Calculated properties

| Crystal | Symmetry | Method | Remark | Bulk modulus [GPa] | expt. |
|---|---|---|---|---|---|
| orthorhombic PdNi$_3$Co$_4$Fe$_8$ | #25 | EAM (force field) | - | 142 | - |
| Cs4SnPb3F12 | Im-3m | SevenNet-0 (machine-learned potential) | - | 40 | - |
| SnSiC2 | P63mc | DFT-PBE | - | 159 | - |
| orthorhombic PtNi$_5$Si$_3$ | #38 | MACE-MPA-0 (machine-learned potential) | doubtful: it relaxed to a cell whose proportions differ from the given one's by over 8% | 183 | - |
| orthorhombic Mg$_2$Na$_4$Se$_3$S | #42 | DFT-PBEsol | - | 25 | - |
| trigonal VSiC$_2$ | #156 | PET-MAD-S 1.6 (machine-learned potential) | - | 212 | - |
| cubic RuNi$_3$Si$_8$ | #221 | DFT-PBEsol | - | 171 | - |
| TiAlO₃ | R3c | MACE-MPA-0 (machine-learned potential) | - | 197 | - |
| rhombohedral AlInS$_3$ | #161 | MACE-MPA-0 (machine-learned potential) | - | 81 | - |
| rhombohedral ZnBe$_3$STe$_3$ | #160 | MACE-MPA-0+D3(BJ) (machine-learned potential) | - | 65 | - |
| trigonal Al$_3$GaIn$_2$P$_6$ | #157 | MACE-MPA-0 (machine-learned potential) | - | 84 | - |
| cubic CdS | #216 | PBE+D4 | - | 58 | CdS (P63mc): bulk modulus = 61.5 GPa |
| monoclinic PtSnS$_4$ | #10 | PBE+D3(BJ) | - | 45 | - |
| Li4AlGa3O8 | P1 | SevenNet-l3i5 (machine-learned potential) | - | 85 | - |
| orthorhombic TaTiGe$_2$Si$_2$ | #22 | PET-OMat-S (machine-learned potential) | - | 147 | - |
| monoclinic Au$_2$Sc$_3$CsTe$_6$ | #12 | PET-OMat-S (machine-learned potential) | - | 31 | - |
| SrCaSn2O6 | Fm-3m | rigid-ion Morse (force field) | - | 157 | - |
| monoclinic Cd$_5$MgS$_3$Te$_3$ | #6 | MACE-MPA-0 (machine-learned potential) | - | 41 | - |
| tetragonal NbHfCN | #123 | PET-OMat-S (machine-learned potential) | - | 264 | - |
| cubic HfSrO$_3$ | - | SevenNet-0 (machine-learned potential) | - | 168 | - |
| Sc5InY2N8 | Pm | PET-OMat-S (machine-learned potential) | - | 176 | - |
| monoclinic Hg$_2$Zn$_7$S$_3$Te$_6$ | #8 | PET-OMat-S (machine-learned potential) | - | 45 | - |
| rhombohedral AlGaAsSb | #160 | MACE-MPA-0 (machine-learned potential) | - | 56 | - |
| Ag | - | DFT-r2SCAN | - | 104 | bulk modulus = 100 GPa (fcc, commercial purity) |
| rhombohedral GaIn$_2$Sc$_3$N$_6$ | #146 | r2SCAN+D3(BJ) | - | 147 | - |
| cubic In$_3$NbN$_4$ | #221 | PET-OMAD-S (machine-learned potential) | - | 192 | - |
| rock salt AgCl | #225 | GFN1-xTB (tight binding) | - | 63 | bulk modulus = 44 GPa |
| InAlSb2 | P-4m2 | PET-OMat-S (machine-learned potential) | - | 43 | - |
| orthorhombic SnBa$_2$O$_4$ | #55 | MACE-MPA-0 (machine-learned potential) | - | 79 | - |
| ScBi2FeO6 | R3 | SevenNet-0 (machine-learned potential) | not the ground state | 79 | - |
| tetragonal CuNiCo | #107 | DFT-PBE | - | 175 | - |
| rhombohedral AlGa$_2$In$_2$As$_5$ | #160 | PET-OMAD-S (machine-learned potential) | - | 59 | - |